First-principles data

compound & symmetry & case & functional & remark & result & lab value \\
\hline
KSr3Zn2 & P4mm & - & BEEF-vdW & - & density of electronic states g(E) within roughly 0.2 eV on either side of the Fermi level 0.980 states/eV per atom & - \\
Ca6S5Se & C2/m & at 8 GPa & DFT-r2SCAN & without LO-TO splitting & highest optical phonon frequency at Γ 311 1/cm & - \\
NiTeSe & Pmn21 & - & DFT-PBEsol & - & calculated band-gap energy 0.0 eV & - \\
Sr5CaGeO8 & Immm & - & DFT-PBEsol & doubtful & hole effective mass (harmonic mean over directions) 1.203 mₑ & - \\
ScRuCo2C & P4/mmm & +2% (001) biaxial strain, out-of-plane dimension fixed & PBEsol+DMFT & - & largest local d moment surviving at long times in the paramagnet 0.384 μB; largest unscreened (instantaneous) d-shell local moment 1.492 μB; quasi-particle mass in units of the bare band mass 1.787 & - \\
Tl3TeI & C2/m & - & DFT (LDA) & without LO-TO splitting & highest optical phonon frequency at Γ 109 1/cm & - \\
ZrAuF6 & P-1 & - & rVV10 & - & B0 27 GPa & - \\
SnCd4Se2Te3 & R3m & - & TASK & - & density of electronic states g(E) within roughly 0.2 eV on either side of the Fermi level 0.121 states/eV per atom & - \\
Al2BP2As & P3m1 & biaxial ε∥ = -0.5%, (0001) plane & WC & - & calculated minimum direct band gap 1.311 eV & - \\
ordered K0.5Na0.5MgAs & P4mm & - & PET-OMat-S (machine-learned potential) & - & B0 27 GPa & - \\
Ti2RuZn & P4/mmm & - & DFT-r2SCAN & - & ΔEf -0.5 eV atom⁻¹ & - \\
Cu3Al & R-3m & - & DFT (LDA) & doubtful & density of electronic states g(E) within roughly 0.2 eV on either side of the Fermi level 0.290 states/eV per atom; average vF 7.635 10⁵ m/s & - \\
Na2PdC2 & P-3m1 & - & DFT-HSE06 & - & lattice parameter a 4.481 Å; cell length c 5.253 Å; ρ 3.207 g cm⁻³; nearest-neighbor distance averaged over all atoms 1.957 Å; shortest Pd–X distance (X in the first shell) 1.999 Å; largest Pd–ligand distance in the first coordination shell 1.999 Å & a = 4.464 Å (powder diffraction) \\
NbCoGa2 & P4/mmm & ε_[100] = -3%, uniaxial & DFT-r2SCAN & - & average volume per atom 14 Å³ per atom & - \\
Rb2GeF4Br2 & I4/mmm & +2.25% (100) biaxial strain, out-of-plane dimension fixed & DFT-HSE06 & - & calculated band-gap energy 5.3 eV & - \\
LaAgSb2 & P4/nmm & - & PET-MAD-S 1.6 (machine-learned potential) & - & lowest optical phonon frequency at Γ (imaginary shown as negative) 43.20 1/cm & - \\
Al3GaP2As2 & Pmm2 & - & DFT-PBEsol & - & GH 43.62 GPa; E_Hill 110.4 GPa; isotropic Poisson ratio (VRH) 0.266; calculated Vickers hardness (empirical relation) 6.586 GPa; vL (polycrystal) 6.266 km/s & - \\
BaMgCu & P-6m2 & - & SG4 & - & in-plane ρλ product 15.11 10⁻¹⁶ Ω m²; ρλ figure of merit for c-axis transport 22.30 10⁻¹⁶ Ω m² & - \\
TiRuRhMg & F-43m & on the lattice of TiRuRhIn & DFT (LDA) & - & density of electronic states g(E) within roughly 0.2 eV on either side of the Fermi level 0.659 states/eV per atom; average vF 4.570 10⁵ m/s & - \\
ordered Ga0.4Al0.6N & I4/mmm & shear strain of +1.2% between the [110] and [001] directions & DFT-r2SCAN & - & nearest-neighbor distance averaged over all atoms 2.035 Å; shortest Ga–X distance (X in the first shell) 2.058 Å; largest Ga–ligand distance in the first coordination shell 2.082 Å & - \\
ordered Pt5Si0.5Ge0.5 & P-1 & - & DFT-PBEsol & - & density of electronic states g(E) within roughly 0.4 eV on either side of the Fermi level 0.801 states/eV per atom & - \\
Eu2Au4ZnGaIn2 & C222 & - & SOGGA & - & density of electronic states g(E) within roughly 0.2 eV on either side of the Fermi level 1.389 states/eV per atom; spin polarisation of the electronic states near the Fermi level 67.60 %; largest atomic spin magnetic moment 6.499 μB & - \\
V2Co3Ni & Cmmm & at 2.5 GPa & PET-OMat-S (machine-learned potential) & - & lowest optical phonon frequency at Γ (imaginary shown as negative) 136.7 1/cm & - \\
Cu2CdSiSe2Te2 & C2 & - & DFT (LDA) & - & ΔEf -0.2 eV atom⁻¹ & - \\
Mg3Y6Cu2Ni & Cmmm & +1% (010) biaxial strain, out-of-plane dimension fixed & r²SCAN+rVV10 & - & density of electronic states g(E) within roughly 0.4 eV on either side of the Fermi level 0.702 states/eV per atom; energy relative to the unstrained structure 1.711 meV per atom; average in-plane stress (σxx + σyy)/2 (tensile > 0) 1.139 GPa & - \\
B2 AuMg & Pm-3m & - & DFT-r2SCAN & - & ρ 10.50 g cm⁻³; nearest-neighbor distance averaged over all atoms 2.833 Å; lattice parameter a 3.271 Å; ⟨d⟩ from the Mg site to its 8 NNs 2.833 Å & a = 3.266 Å (CsCl type (B2)) \\
MgTi2Ir & Fm-3m & - & DFT-r2SCAN & - & ρ 8.147 g cm⁻³; nearest-neighbor distance averaged over all atoms 2.744 Å; lattice parameter a 6.338 Å; ⟨d⟩ from the Ti site to its 8 NNs 2.744 Å & - \\
ordered Sn0.2Si0.8 & I-4m2 & - & DFT (LDA) & - & lowest optical phonon frequency at Γ (imaginary shown as negative) 63.19 1/cm & - \\
Au2MnGeSe4 & I-42m & - & SCAN & - & density of electronic states g(E) within roughly 0.4 eV on either side of the Fermi level 0.142 states/eV per atom; spin polarisation of the electronic states near the Fermi level 26.32 %; largest atomic spin magnetic moment 4.369 μB & - \\
YIn2AlN4 & Cmmm & - & DFT-PBEsol & - & GH 102.7 GPa; E_Hill 260.6 GPa; isotropic Poisson ratio (VRH) 0.269; vL (polycrystal) 6.817 km/s; polycrystalline transverse sound velocity 3.830 km/s & - \\
ordered Cs0.5Na0.5MgSb0.25As0.75 & I4mm & -3.6% (001) biaxial strain, out-of-plane dimension fixed & DFT-PBEsol & doubtful & average high-frequency dielectric constant 7.620; direction-averaged n(0) 2.760 & - \\
CdSc2SeTe3 & P1 & - & DFT (LDA) & - & ΔEf -0.8 eV atom⁻¹ & - \\